DFT (PBEsol) run on Ge3SiC2 in P3m1, at 4 GPa finished: average volume per atom = 15.8 Å³/atom
r2SCAN+D3(BJ)-ATM run on pyrochlore Zr₂Lu₂O₇ finished: average volume per atom = 12.7 Å³/atom
SevenNet-l3i5 (machine-learned potential) run on Li2WO4 in Fd-3m, +2.4% biaxial strain in the (001) plane finished: average volume per atom = 11.6 Å³/atom [lab value: unstrained Li2WO4 (C2/c): volume = 10.36 Å³/atom (diffraction)]
MACE-MPA-0 (machine-learned potential) run on ordered Mg₀.₅Zn₀.₅Te in R3m, #160 finished: average volume per atom = 32.2 Å³/atom
MACE-MPA-0 (machine-learned potential) run on In2TeS in R-3m finished: average volume per atom = 27.1 Å³/atom
DFT (PBE) run on ZrTiO4 in P21/m, at 15 GPa finished: average volume per atom = 10.3 Å³/atom
PET-OMAD-S (machine-learned potential) run on Ta2CN in C2/m finished: average volume per atom = 10.7 Å³/atom
PET-MAD-S 1.6+D3(BJ) (machine-learned potential) run on GaAl4As5 in Cm finished: average volume per atom = 22.6 Å³/atom
DFT (PBEsol) run on Ag3Zn3CdSn in Pmm2, +0.8% biaxial strain in the (100) plane finished: average volume per atom = 17.9 Å³/atom
PET-OMat-S (machine-learned potential) run on Fe₃CrO₆ in R3, #146, (0001)-plane biaxial strain: +1% finished: average volume per atom = 10.6 Å³/atom
DFT (PBEsol) run on ordered Ta₀.₂₅Nb₀.₇₅As₀.₅P₀.₅ in Cm, #8 finished: average volume per atom = 16.3 Å³/atom
DFT (PBEsol) run on Al₄GaInN₆ in P3m1, #156 finished: average volume per atom = 11.4 Å³/atom
MACE-MPA-0 (machine-learned potential) run on ordered Si₀.₅Ge₀.₅O₂ in I-4m2, #119 finished: average volume per atom = 9.8 Å³/atom
DFT (PBEsol) run on TiTa2NbC4 in P2/m, +0.75% biaxial strain in the (001) plane finished: average volume per atom = 10.8 Å³/atom
DFT (PBEsol) run on CuAu-ordered GaSb₀.₅As₀.₅ in P-4m2, #115 finished: average volume per atom = 25.6 Å³/atom
MACE-MPA-0 (machine-learned potential) run on InAuMn₂ in P4/mmm, #123 finished: average volume per atom = 17.1 Å³/atom
RPBE run on Al₂Cu₃ in C2/m, #12, (001)-plane biaxial strain: +0.5% finished: average volume per atom = 13.3 Å³/atom
SevenNet-0 (machine-learned potential) run on TaTiC₂ in R-3m, #166, under uniaxial strain of +0.8% in the [1-100] direction finished: average volume per atom = 10.8 Å³/atom
PET-OMat-S (machine-learned potential) run on Mg₄Sb₂Se in P4/mmm, #123 finished: average volume per atom = 27.4 Å³/atom
DFT-LDA run on Mg2GeSiN4 in Pc, -2% uniaxial strain along [100] finished: average volume per atom = 10.8 Å³/atom
DFT (PBE) run on Mo₂W in P-3m1, #164, under uniaxial strain of +3% in the [0001] direction finished: average volume per atom = 16.1 Å³/atom
DFT (PBE) run on In₃Pt₂ in P-3m1, #164 finished: average volume per atom = 20.8 Å³/atom
DFT (PBE) run on ordered Hf₀.₅Ti₀.₅Se₂ in Pm, #6 finished: average volume per atom = 22.3 Å³/atom
DFT (PBE) run on ordered AlP₀.₅As₀.₂₅Sb₀.₂₅ in Pmm2, #25 finished: average volume per atom = 23.7 Å³/atom